Computed values

When the (11-20) surface of wurtzite HgSe (P63mc) (8.7 Å film) is calculated with DFT-HSE06, the calculated band-gap energy is 1.5 eV. As measured, bulk HgSe (F-43m) has a band gap of 0.0 eV (zero-gap material).
We ran DFT-HSE06 on MgZnTe2 (P3m1) and found that its calculated band-gap energy is 2.2 eV.
We ran DFT-HSE06 on SnSi5C6 (Cm) and found that its calculated band-gap energy is 1.7 eV.
When the (110) face of stishovite (SiO2) (P42/mnm) (12.0 Å thick film) is calculated with DFT-HSE06, the calculated band-gap energy is 5.6 eV. Measurements on bulk SiO2 (P42/mnm) find an optical gap of 8.75 eV (single crystal, 290 K, optical absorption threshold).
We ran PBE0@PBE on an atomically thin sheet of 1T-HfS2 (P-3m1) (1 monolayer) and found that its calculated band-gap energy is 2.8 eV. When bulk HfS2 (P-3m1) is measured, the band gap is 1.96 eV.
We ran HSEsol on the (101) face of SrBaH4 (P4/mmm) (10.6 Å thick film) and found that its calculated band-gap energy is 2.2 eV.
We ran HSE06@PBE on an atomically thin sheet of In4Ga2TeSe5 (Cm) (1 monolayer) and found that its calculated band-gap energy is 1.8 eV.
We ran DFT-PBEsol on the (001) face of rutile HfO2 (6.4 Å thick film) and found that its calculated band-gap energy is 4.3 eV. As measured, bulk HfO2 (phase not stated) has a band gap of 5.68 eV.
When the (100) face of PdNi5 (C2/m) (7.5 Å thick film) is calculated with DFT-PBEsol, the calculated band-gap energy is 0.0 eV.
When an atomically thin sheet of VS2 (P-3m1) (2 layers thick) is calculated with PBE+D3(BJ), the calculated band-gap energy is 0.0 eV.
When the (0001) face of β-Si3N4 (4.4 Å thick film) is calculated with WC, the calculated band-gap energy is 1.1 eV. Experimentally, bulk Si3N4 (cubic spinel, Fd-3m) has a band gap of 4.8 eV (powder, soft X-ray absorption and emission spectroscopy).
We ran DFT (LDA) on the (110) face of CsCl-type PtAl (8.7 Å thick film) and found that its calculated band-gap energy is 0.0 eV. Experiment gives bulk PtAl (cubic chiral B20 (FeSi type), P213) a band gap of 0 eV (metallic, no gap).
We ran revPBE on the (010) face of orthorhombic WP2 (22.2 Å thick film) and found that its calculated band-gap energy is 0.0 eV. Experiment gives bulk WP2 (Cmc21) a band gap of 0 eV (a metal, no gap).
When the (010) face of Ge2STe (Cm) (4.0 Å thick film) is calculated with DFT-PBEsol, the calculated band-gap energy is 0.8 eV.
We ran DFT-r2SCAN on Al5InPAs5 (Pm) and found that its calculated band-gap energy is 1.5 eV.
When Si4Ge2CSn (Pm) is calculated with DFT-PBEsol, the calculated band-gap energy is 0.0 eV.
We ran DFT-r2SCAN on the (11-20) surface of MoSiC2 (P63mc) (7.7 Å film) and found that its calculated band-gap energy is 0.0 eV.
We ran DFT-HSE06 on the (100) surface of tetragonal SrTiO3 (I4/mcm) (8.3 Å film) and found that its calculated band-gap energy is 3.9 eV. In experiments on bulk SrTiO3 (perovskite, I4/mcm), the band gap is 3.22 eV (single crystal, 8 K, photoluminescence).
We ran HSE06@PBE on wurtzite AlN (P63mc) and found that its calculated band-gap energy is 5.5 eV. When it is measured, the band gap is 6.2 eV (wurtzite, 300 K, direct).
We ran HSEsol on the (110) face of B1 MgO (11.9 Å thick film) and found that its calculated band-gap energy is 3.5 eV. When bulk MgO (magnesia, Fm-3m) is measured, the band gap is 7.8 eV.
We ran DFT-r2SCAN on the (10-10) face of Co2PtSi6 (P-3m1) (13.2 Å thick film) and found that its calculated band-gap energy is 0.0 eV.
When the (010) surface of InGaN2 (Cm) (15.1 Å film) is calculated with HSE06@PBE, the calculated band-gap energy is 1.8 eV. Measurements on In0.5Ga0.5N (alloy, wurtzite, P63mc) find a band gap of 1.75 eV (film, 295 K, optical absorption).
When chalcopyrite CdSiAs2 (I-42d) is calculated with DFT (LDA), the calculated band-gap energy is 0.7 eV. Experiment gives CdSiAs2 (I-42d) a band gap of 1.6 eV.
When a thin (001)-oriented layer of Cu2S (~8 Å thick) is calculated with DFT-r2SCAN, the calculated band-gap energy is 1.1 eV.
When the (110) face of tetragonal SrC2 (11.6 Å thick film) is calculated with r²SCAN+D3(BJ), the calculated band-gap energy is 2.0 eV.
We ran HSE06@PBE on MgCd2O3 (P3m1) and found that its calculated band-gap energy is 1.6 eV.
We ran RPBE on SnSiGe4N8 (Pm) and found that its calculated band-gap energy is 2.0 eV.
When the (001) face of diamond cubic Si (H-capped slab of thickness 6.8 Å) is calculated with DFT-HSE06, the calculated band-gap energy is 2.4 eV. Experiment gives bulk Si (diamond cubic, Fd-3m) a band gap of 1.12 eV (300 K, absorptance spectroscopy with Tauc analysis).
We ran DFT-HSE06 on SiGe3 (P-4m2) and found that its calculated band-gap energy is 0.9 eV.
We ran DFT (LDA) on the (10-10) face of wurtzite InP (P63mc) (3.6 Å thick film) and found that its calculated band-gap energy is 1.7 eV. Experimentally, InP (P63mc) has a band gap of 1.42 eV (nanostructure, 300 K, photoluminescence).
When the (001) surface of rock-salt PbTe (Fm-3m) (9.7 Å film) is calculated with HSE06@PBE, the calculated band-gap energy is 1.1 eV. When bulk PbTe (rock-salt, Fm-3m) is measured, the band gap is 0.3 eV.
We ran DFT-PBE on In3Sn (I4/mmm) and found that its calculated band-gap energy is 0.0 eV.